layered Ruddlesden-Popper perovskite Sr4Ti3O10, (001) film at +2% biaxial strain, space group Aea2, the ideal Ruddlesden-Popper cell's axes a ≤ b / DFT (LDA) (remark: not checked against measurements) / lattice parameter a: 3.926 Å / lattice constant b: 3.926 Å / cell parameter along the c axis: 27.352 Å / V/f.u.: 210.79 Å³ / mean interoctahedral B–X–B bond angle: 172.2 degrees
layered hexagonal Ga0.75Sc0.25N doped with 16.7 cat% Y, held flat, fully relaxed Ga28Sc12Y8N48 supercell, one special quasi-random structure / DFT (LDA) (remark: not checked against measurements) / lattice parameter a: 3.502 Å / unit-cell edge c: 4.578 Å
layered hexagonal AlN doped with 8.33 cat% In, held flat, -2% biaxial strain relative to the wurtzite phase's (0001) plane, one Al44In4N48 SQS cell / DFT-r2SCAN (remark: not checked against measurements) / lattice parameter a: 3.079 Å / unit-cell edge c: 4.706 Å
Yb-doped polar orthorhombic ZrO2 (Pca2₁) with Yb on 12.5% of cation sites and charge-compensating vacancies on 3.12% of O sites, fully relaxed Zr28Yb4O62 supercell, one special quasi-random structure / DFT-HSE06 (remark: not checked against measurements; the polar phase is strongly distorted) / lattice parameter a: 5.257 Å / b: 5.099 Å / unit-cell edge c: 5.127 Å
wurtzite GaN co-doped with Ca (8.33% of cation sites) and Zr (8.33% of cation sites), (0001) epitaxial film, +2% biaxial strain, alloy modeled by one Ga40Ca4Zr4N48 SQS / r²SCAN+rVV10 (remark: not checked against measurements) / lattice parameter a: 3.331 Å / unit-cell edge c: 5.149 Å
hcp Zn / DFT-r2SCAN / lattice parameter a: 2.608 Å / unit-cell edge length c: 4.907 Å [experiment: a = 2.665, c = 4.947 Å (293 K)]
CaAg (#63), axes a < c < b / DFT-PBEsol / lattice parameter a: 4.008 Å / lattice constant b: 11.173 Å / unit-cell edge length c: 4.610 Å [experiment: a = 4.052, b = 11.447, c = 4.644 Å (single crystal, single-crystal X-ray diffraction, on the paper's own axes)]
wurtzite ZnO with 25% Be on the cation sublattice, (0001) epitaxial film, -2% biaxial strain, alloy modeled by one Zn36Be12O48 SQS / DFT-r2SCAN (remark: not checked against measurements) / lattice parameter a: 3.036 Å / unit-cell edge c: 5.102 Å
anatase polymorph of TiO2, (101) film, 0% epitaxial strain, I41/amd phase, ideal anatase axes / r²SCAN+rVV10 (remark: not checked against measurements) / lattice parameter a: 3.775 Å / lattice constant b: 3.775 Å / cell parameter along the c axis: 9.528 Å / V/f.u.: 33.94 Å³
wurtzite AlN co-doped with Zn (4.17% of cation sites) and Si (4.17% of cation sites), fully relaxed Al44Zn2Si2N48 supercell, one special quasi-random structure / DFT-HSE06 (remark: not checked against measurements) / lattice parameter a: 3.103 Å / unit-cell edge c: 4.976 Å
Mg (#139) / DFT-r2SCAN (remark: in this method it relaxed into a higher symmetry; the lattice has imaginary phonons at 295 K in one or more functionals) / lattice parameter a: 3.179 Å / unit-cell edge length c: 4.498 Å
anatase polymorph of TiO2 with substitution of 2 Ti by Al and 2 O by F in every 8 formula units, lowest-energy config. found, stress σ = 0, s.g. P2221, ideal anatase axes a ≤ b / DFT (LDA) (remark: not checked against measurements) / lattice parameter a: 3.705 Å / lattice constant b: 3.705 Å / cell parameter along the c axis: 9.472 Å / V/f.u.: 32.51 Å³ / largest departure of a unit-cell angle from 90°: 0.1 degrees
layered hexagonal GaN (layers constrained to be planar) with 41.7% of the cations replaced by Sc atoms that fill adjacent basal planes one after another, supercell of Ga28Sc20N48, σij = 0 for all components / DFT (LDA) / lattice parameter a: 3.497 Å / unit-cell edge c: 4.361 Å
polar orthorhombic (Pca21) ZrO2 with uncompensated vacancies on 3.12% of the O sites, (001) film at -2% biaxial strain, Zr32O62 cell / r²SCAN+rVV10 (remark: not checked against measurements) / lattice parameter a: 5.163 Å / b: 4.962 Å / unit-cell edge c: 5.135 Å
anatase polymorph of TiO2 with substitution of 1 Ti by Ca and 2 O by F in every 8 formula units, lowest-energy config. found, stress = 0, SG P-42m, ideal anatase axes, a ≤ b / r²SCAN+rVV10 (remark: not checked against measurements) / lattice parameter a: 3.782 Å / lattice constant b: 3.782 Å / cell parameter along the c axis: 10.314 Å / V/f.u.: 36.89 Å³
wurtzite GaN with Zn on 25% of the cation sites and Hf on 25% of the cation sites, stress-free, one quasi-random Ga24Zn12Hf12N48 cell / DFT-PBEsol (remark: not checked against measurements) / lattice parameter a: 3.304 Å / unit-cell edge c: 5.211 Å
Hf-doped SrTiO3 perovskite (1 Hf replacing Ti per 4 f.u.), pseudomorphic (001) film on SrRuO3, P1 phase, pseudocubic frame with a ≤ b / DFT-PBEsol (remark: not checked against measurements; functionals give different space groups; for one orientation of the dopants) / lattice parameter a: 3.900 Å / lattice constant b: 3.900 Å / cell parameter along the c axis: 4.002 Å / V/f.u.: 60.87 Å³ / mean interoctahedral B–X–B bond angle: 168.3 degrees
wurtzite Al0.75Sc0.25N with Y on 8.33% of the cation sites, (0001) film at -1% biaxial strain, one quasi-random Al32Sc12Y4N48 cell / DFT-r2SCAN (remark: not checked against measurements) / lattice parameter a: 3.254 Å / unit-cell edge c: 5.102 Å
Sc-doped polar orthorhombic Hf0.5Zr0.5O2 (Pca2₁) with Sc on 6.25% of cation sites and charge-compensating vacancies on 1.56% of O sites, (111) epitaxial film, -2% biaxial strain, alloy modeled by one Hf15Zr15Sc2O63 SQS / r²SCAN+rVV10 (remark: not checked against measurements) / lattice parameter a: 5.191 Å / b: 5.001 Å / unit-cell edge c: 5.051 Å
layered hexagonal polymorph of Al0.75Sc0.25N (kept unbuckled) containing 4.17% beryllium in its cation sublattice and 4.17% oxygen in its anion sublattice, fully relaxed Al34Sc12Be2N46O2 supercell, one special quasi-random structure / DFT-r2SCAN (remark: not checked against measurements) / lattice parameter a: 3.386 Å / unit-cell edge c: 4.260 Å
wurtzite AlN with 16.7% In on the cation sublattice, (0001) epitaxial film, 0% biaxial strain, alloy modeled by one Al40In8N48 SQS / DFT (LDA) (remark: not checked against measurements) / lattice parameter a: 3.153 Å / unit-cell edge c: 5.073 Å
rutile cell of 8 TiO2 formula units with 2 Ti replaced with Al and 1 O atom removed, most stable candidate in the search, +2% biaxially strained (001) layer with Cm symmetry, rutile prototype axes with b ≥ a / DFT-PBEsol (remark: not checked against measurements) / lattice parameter a: 4.640 Å / lattice constant b: 4.640 Å / cell parameter along the c axis: 2.913 Å / V/f.u.: 31.33 Å³ / largest departure of a unit-cell angle from 90°: 1.9 degrees
BaAl2Si2 (#63), axes a < c < b / DFT-r2SCAN / lattice parameter a: 4.329 Å / lattice constant b: 10.781 Å / unit-cell edge length c: 10.266 Å
rutile TiO2 with 2 Al for Ti and 1 O vacancy in 16 formula units, lowest arrangement found, (101) film strained 50% of the way to the lattice of IrO2, space group P1, the ideal rutile cell's axes / DFT-PBEsol (remark: not checked against measurements; the rutile cell can't hold a distortion that may lower it; functionals give different space groups; for one orientation of the dopants) / lattice parameter a: 4.603 Å / lattice constant b: 4.526 Å / cell parameter along the c axis: 2.938 Å / V/f.u.: 30.60 Å³ / largest departure of a unit-cell angle from 90°: 1.1 degrees